Computed values

rock-salt SrTe [No. 225], no spin by r²SCAN+rVV10 => calculated minimum vertical gap between the valence and conduction bands 2.84 eV [experimental value: SrTe (Fm-3m): smallest direct gap 3.6 eV (optical spectroscopy)]
GaS [No. 84] by r²SCAN+rVV10 => smallest splitting between the lowest and next conduction bands near the conduction band minimum 0.00 eV, lightest principal electron mass 1.20 m_0, electron effective mass in the heaviest direction 2.34 m_0, abs(E_c↑ − E_c↓) 0.00 eV, energy of the next band above the CBM at the same k-point, relative to the CBM 0.11 eV, minimum VB1–VB2 splitting over states near the VBM 0.34 eV